Compound & Space group & System & measured & Functional & Result \\
\hline
Pb2MgS2Se & I4/mmm & - & - & PET-MAD-S 1.6 (machine-learned potential) & VRH shear modulus G 16.83 GPa; Young's modulus E in the Hill approximation 45.37 GPa; C11 90.19 GPa; C12 47.42 GPa; C13 20.34 GPa; C33 92.40 GPa \\
fergusonite LaNbO4 & C2/c & +1.6% uniaxial strain along [001] & unstrained LaNbO4 (C2/c): volume = 13.85 Å³/atom (diffraction) & SevenNet-0 (machine-learned potential) & V/N 14.5 Å³/atom \\
tetragonal As1 Ca1 Li1 & I4/mmm & - & - & DFT (r2SCAN) & V/N 21.9 Å³/atom \\
tetragonal Au3 Hf2 Rh1 & P4mm & [110] axis strained uniaxially by +1% & - & TM & DOS near E$_F$ (about ±0.2 eV) 0.455 states/eV per atom; strain energy 1.433 meV per atom; tension-positive uniaxial stress 2.765 GPa \\
rhombohedral Ba1 Rh2 Sn1 & R$\bar{3}$m & [0001] axis strained by +1.5%, remaining dimensions unchanged & - & DFT-PBEsol & lowest ω$_{opt}$(Γ) (< 0 if imaginary) 53.58 cm-1 \\
orthorhombic As1 Be4 Li4 P3 & Imm2 & - & - & HSE12 & lowest ω$_{opt}$(Γ) (< 0 if imaginary) 101.4 cm-1 \\
kotulskite (palladium monotelluride) & - & [0001] axis strained uniaxially by -1.5% & - & hybrid DFT (HSE06) & DOS near E$_F$ (about ±0.2 eV) 0.389 states/eV per atom; ⟨v$_F$⟩ 6.920 10⁵ m/s; strain energy 1.746 meV per atom; tension-positive uniaxial stress -1.803 GPa \\
hexagonal Se1 Te2 & P6$_3$mc & [1$\bar{1}$00] axis strained uniaxially by +2% & - & rVV10 & strain energy 1.665 meV per atom; tension-positive uniaxial stress 0.843 GPa \\